DFT results

## Ga4Cu4NiIr (space group P4mm), uniaxial ε_[001] = -2.25%, ε_⊥ = 0
PBE results
computed E_gap: 0.00 eV

## Pb3SeTe2 (space group P3m1)
PBEsol results
calculated density: 6.494 g/cm^3
nearest-neighbor distance averaged over all atoms: 2.955 angstrom
length of lattice vector a: 4.317 angstrom
unit-cell edge length c: 15.14 angstrom
average of the 4 shortest interatomic distances from the Pb site: 3.082 angstrom

## BiCuLi2 (space group Fm-3m), pressurized to 8 GPa
revPBE results
electronic density of states near the Fermi level (within about 0.2 eV): 0.301 states/eV per atom
mean Fermi velocity ⟨v_F⟩: 7.916 10⁵ m/s

## Ta5C3 (space group P63/mcm)
PET-OMat-S (machine-learned potential) results
V/N: 12.7 A^3/atom

## Hg3SeTe2 (space group Imm2)
HSE03 results
remark: doubtful: the step to a band edge, which was taken from another method's bands, may not hold here
computed E_gap: 0.00 eV

## GaInS2, sheet, -1% equibiaxial in-plane strain
PBEsol results
remark: doubtful
directionally averaged hole effective mass (harmonic mean): 2.628 m0

## SnZrO4 (space group P-4m2)
PBEsol results
E_f: -2.58 eV atom⁻¹

## ZrCrN2 (space group P-6)
SevenNet-l3i5 (machine-learned potential) results
G_Hill: 40.48 GPa
Hill-averaged Young's modulus: 114.7 GPa
C11: 325.0 GPa
C12: 247.9 GPa
C13: 126.1 GPa
C33: 423.3 GPa

## SnPdCuAg (space group F-43m), at the lattice parameters of AgCuNiSn
PBEsol results
computed E_gap: 0.00 eV

## AuCuBrI (space group Pmm2), pressurized to 6 GPa
PBEsol results
length of lattice vector a: 4.015 angstrom
calculated density: 7.907 g/cm^3
nearest-neighbor distance averaged over all atoms: 2.452 angstrom
shortest Cu–neighbor distance in the first coordination shell: 2.367 angstrom
maximum distance from Cu to its first-shell neighbors: 2.478 angstrom
volume change: -9.468 %

## β1-ZnNi (space group P4/mmm)
PBE results
V/N: 12.0 A^3/atom
lab value: volume 12.19 Å³/atom (diffraction)

## Cd2HgS3 (space group P3m1)
MACE-MPA-0 (machine-learned potential) results
E_f: -0.48 eV atom⁻¹

## AlIn2As3 (space group P3m1), uniaxial strain ε = -3.6% along [11-20]
PBEsol results
V/N: 25.8 A^3/atom

## NbTiSr2O6 (space group P4/mmm), -1% biaxial strain parallel to (001)
RPBE results
remark: doubtful: the k-mesh, or the interpolation on it, may be too coarse
electronic density of states near the Fermi level (within about 0.2 eV): 0.204 states/eV per atom

## InGaAsP (space group Pmc21)
HSE03 results
computed E_gap: 0.95 eV

## Ni2Ge (space group Pnma), -3% biaxial strain in the (100) plane
PBE results
maximum distance from Ge to its first-shell neighbors: 3.107 angstrom
ε_⊥ (normal to the (100) plane): 5.604 %

## gaspéite (nickel carbonate)
LDA+U results
V/N: 8.3 A^3/atom
lab value: volume 9.05 Å³/atom (diffraction)

## PtRuGeSi (space group P21), (010) in-plane biaxial strain of +3%, no out-of-plane cell relaxation
PBE results
energy difference ΔE with respect to the unstrained lattice: 30.09 meV/atom
mean in-plane stress (negative in compression): 10.42 GPa

## SiGe5Sb8 (space group Pm)
PET-MAD-S 1.6 (machine-learned potential) results
V/N: 31.6 A^3/atom

## TiPO4 (space group Cmcm), -1% biaxial strain in the (010) plane
PET-OMAD-S (machine-learned potential) results
energy difference ΔE with respect to the unstrained lattice: 1.775 meV/atom
mean in-plane stress (negative in compression): -2.684 GPa

## AlGaCu2O4 (space group P-3m1)
WC results
remark: doubtful
directionally averaged hole effective mass (harmonic mean): 4.359 m0

## CuAu-ordered Ga2SbAs
optB88-vdW results
remark: without LO-TO splitting
top zone-centre optical mode: 234 cm^-1

## GaBaGeH (space group P3m1), +4.5% biaxial strain parallel to (11-20)
r2SCAN results
minimum optical phonon frequency ω_min at the Γ point (imaginary modes negative): 82.02 cm^-1

## D022 TaAl3 (space group I4/mmm)
r2SCAN results
remark: without LO-TO splitting
top zone-centre optical mode: 369 cm^-1

## Al5P3As2 (space group I-4m2)
GFN1-xTB (tight binding) results
remark: without LO-TO splitting
top zone-centre optical mode: 420 cm^-1

## AlFe2Mo (space group I4/mmm), -4.5% biaxial strain parallel to (001)
r2SCAN results
magnetic moment per atom: 0.00 μB/atom

## Bi4MnScCa2 (space group P-4m2)
PBEsol results
V/N: 27.6 A^3/atom

## alpha-cristobalite silica (space group P41212)
revPBE+D3(BJ) results
remark: doubtful: it includes the strain energy of another functional's geometry
E_f: -2.71 eV atom⁻¹
lab value: formation enthalpy -907.8 kJ/mol (alpha cristobalite, 298 K)

## Pb (space group Im-3m)
PBE results
V/N: 32.0 A^3/atom
lab value: Pb (Fm-3m): volume 30.33 Å³/atom (diffraction)

## orthorhombic nickel germanide (space group Pnma), shear strain of +1.12% between the [001] and [010] directions
LDA results
energy difference ΔE with respect to the unstrained lattice: 0.472 meV/atom
shear stress component: 1.046 GPa

## Ge5SiP6, sheet, +1.2% biaxial strain in its plane
PBE results
directionally averaged hole effective mass (harmonic mean): 2.716 m0

## InAuCl4 (space group C2/m)
PBE+D3(BJ) results
V/N: 25.7 A^3/atom